DFT results

formula	symmetry	system	functional	remark	highest Γ-point phonon frequency [1/cm]	experiment
ordered Hg0.5Zn0.5S	P3m1, #156	-	Stillinger-Weber (force field)	without LO-TO splitting	450	-
Mg3BeSe4	I-42m, #121	-	MACE-MPA-0 (machine-learned potential)	without LO-TO splitting	444	-
Pt9NiMn2	P-3m1, #164	-	PET-OMat-S (machine-learned potential)	without LO-TO splitting	202	-
Rh4W	I4/m, #87	on the lattice of CrRh4	r2SCAN	without LO-TO splitting	240	-
rhombohedral antimony	R-3m, #166	-0.5% biaxial strain in the (11-20) plane	SevenNet-l3i5 (machine-learned potential)	without LO-TO splitting	149	unstrained Sb (R-3m): highest zone-centre phonon 155.8 cm⁻¹ (single crystal, 7 K, femtosecond pump-probe reflectivity)
ordered PtSSe0.5Te0.5	Pm, #6	+2.25% shear strain between [010] and [100]	rVV10	without LO-TO splitting	278	-
LiSrCuF6	P312	+2.25% uniaxial strain along [1-100], other dimensions held	PBEsol	without LO-TO splitting	487	-
In2SnCl2Br2	C2/m	-	r2SCAN+rVV10	without LO-TO splitting	198	-
AlPtAuMg	F-43m, #216	-	PET-OMat-S (machine-learned potential)	without LO-TO splitting	280	-
In4Sb3Bi	Amm2, #38	-	r2SCAN	without LO-TO splitting	169	-
ZrScMg	P4/nmm, #129	-	MACE-MPA-0 (machine-learned potential)	without LO-TO splitting	215	-
Au4Si	I-42m, #121	-3% uniaxial strain along [110]	r2SCAN	without LO-TO splitting	320	-
SnNa2TeO6	R3, #146	-1% uniaxial strain along [0001]	PBEsol	without LO-TO splitting	652	-
Li2SrSiTe4	I-42m, #121	+0.8% biaxial strain in the (001) plane	PBEsol	without LO-TO splitting	349	-
ordered LaP0.5Sb0.5	P4/mmm, #123	-	PBEsol	without LO-TO splitting	168	-
ordered Hg0.8Cd0.2Se0.4Te0.6	Imm2, #44	+1% biaxial strain in the (010) plane	r2SCAN	without LO-TO splitting	164	-
VWTiC3	P3m1, #156	-	r2SCAN	without LO-TO splitting	683	-
zinc-blende indium phosphide	F-43m, #216	-	GFN1-xTB (tight binding)	without LO-TO splitting	333	highest zone-centre phonon 305 cm⁻¹ (zinc blende, single crystal, 300 K, Raman scattering)
InLaSeS	Pm, #6	on the lattice of LaAlSeS	HSE06	without LO-TO splitting	233	-
VCu2S4	P-42m, #111	+2.4% biaxial strain in the (001) plane, other dimensions held	rVV10	without LO-TO splitting	437	-
RhRuZr2	Fm-3m, #225	-	PBEsol	without LO-TO splitting	207	-
A15 IrV3	-	+1.5% uniaxial strain along [001]	PBEsol	without LO-TO splitting	334	-
TaBaNO2	P4mm, #99	-	PBEsol	without LO-TO splitting	677	-
Y3LuCo4	Cm	at 7.5 GPa	PET-MAD-S 1.6 (machine-learned potential)	without LO-TO splitting	293	-